First-principles data

Mo2GeSi3 (space group P4/mmm) by BEEF-vdW => energy of formation -0.35 eV/atom
tetragonal Si2CGe (space group P-4m2) by GFN1-xTB (tight binding) => calculated band gap 0.37 eV
monoclinic PTeSe (space group C2/m) by rSCAN (remark: doubtful: it includes the strain energy of another functional's geometry) => energy of formation 0.12 eV/atom
monoclinic MgCu2SiSeSTe2 (space group Cm) by TASK (remark: doubtful) => hole mass (harmonic mean over directions) 0.593 m_e
Ca5MgLa4 (space group P2/m) by r²SCAN => transverse speed of sound in a polycrystal 1.629 km/s, elastic Debye temperature 160.6 K
trigonal AlGaAsN (space group P3m1) by GGA-PBEsol => elastic constant C13 58.58 GPa, elastic constant C33 221.2 GPa, elastic constant C44 40.24 GPa, Poisson's ratio (Hill average) 0.335, Vickers hardness (empirical estimate) 5.368 GPa, longitudinal speed of sound in a polycrystal 5.540 km/s
tetragonal Rb4SSe (space group P4/mmm), -1% (001) biaxial strain by vdW-DF-cx (remark: without LO-TO splitting) => top optical phonon 169 cm-1
scheelite-type ScVO4 (space group I41/a), +1.5% biaxial strain in the (001) plane by GW (G₀W₀@r2SCAN) => calculated band gap 4.04 eV; vs experiment: unstrained ScVO4 (I41/amd): optical gap 3.49 eV (77 K, lowest band of the luminescence excitation spectrum)
rhombohedral VZrTiSe6 (space group R3) by rVV10 => net moment 0.13 μB/atom
rhombohedral Al4HgAs4S (space group R3m) by HSE => calculated band gap 2.02 eV
BeTe (space group Fm-3m) by GGA-PBEsol => density of states within about 0.2 eV of the Fermi level 0.304 states/eV per atom, mean Fermi velocity 6.910 10⁵ m/s, energy relative to the zinc blende structure 440.5 meV/atom
LaTi2InC (space group P4/mmm) by SCAN+rVV10 => volume 19.7 Å³/atom
monoclinic MgNaCsO2 (space group C2/c) by rev-vdW-DF2+U (remark: doubtful) => hole mass (harmonic mean over directions) 3.292 m_e
tetragonal Pd5Ti3 (space group P4/mmm), +3% equibiaxial strain in (001), other strain components zero by HISS => calculated band gap 0.00 eV
tetragonal NiIr2W (space group P4/mmm) by r²SCAN (remark: without LO-TO splitting) => top optical phonon 202 cm-1
monoclinic LuY3Ba4O10 (space group Cm), -3% (010) biaxial strain by EV93 => calculated band gap 3.15 eV
ZrTiTe4 (space group C2/m) by rVV10 => volume 29.7 Å³/atom
tetragonal GaPtCoTi (space group I-4m2), under an applied pressure of 8 GPa by TM => density of states within about 0.2 eV of the Fermi level 0.313 states/eV per atom, mean Fermi velocity 2.455 10⁵ m/s
monoclinic SnThCs2S4 (space group P2/m) by GGA-PBEsol => calculated smallest direct gap 1.552 eV
tetragonal RuIrW2 (space group P4/mmm) by HSEsol => elastic Debye temperature 425.0 K
Ag2PbGeCl6 (space group R3) by WC => energy of formation -0.93 eV/atom
Li2MgIn (space group Fm-3m) by HSE12s => calculated band gap 0.00 eV
orthorhombic TiSrSi2O7 (space group Cmcm), -0.75% axial strain in the [001] direction by evGW0@r2SCAN => calculated smallest direct gap 7.688 eV
rhombohedral Lu2NS (space group R3m) by AM05 => volume 16.0 Å³/atom
rhombohedral VSe2 (space group R3m), under an applied pressure of 1 GPa by PBEsol+DMFT => largest lasting moment of a d shell in the paramagnet 0.570 μB, largest instantaneous moment of a d shell 1.871 μB, mass enhancement of the quasiparticles 1.579
ZrSe2 (space group P63mc), on the lattice of TiSe2 by r2SCAN+rVV10 => density of states within about 0.2 eV of the Fermi level 0.177 states/eV per atom
orthorhombic MoGeSi (space group Imm2), lattice parameters set to TiGeSi values by GGA-PBEsol => phonon-limited resistivity at 300 K 62.3 μΩ cm
tetragonal ZrSc2MgO (space group P4/mmm) by MACE-MPA-0 (machine-learned potential) (remark: without LO-TO splitting) => top optical phonon 400 cm-1
monoclinic SnPtSeS2 (space group C2/m), -2.25% equibiaxial strain in (010), other strain components zero by r2SCAN+rVV10 (remark: without LO-TO splitting) => top optical phonon 388 cm-1
YAgS2 (space group C2) by rSCAN (remark: doubtful: it includes the strain energy of another functional's geometry) => energy of formation -1.58 eV/atom
BaCaMg (space group Imma) by r²SCAN => electron-phonon coupling constant λ 0.407, electrons' mean free path at 300 K 3.761 nm
Co8N (space group Fm-3m), +4.5% shear strain between [001] and [110] by LDA => net moment 1.19 μB/atom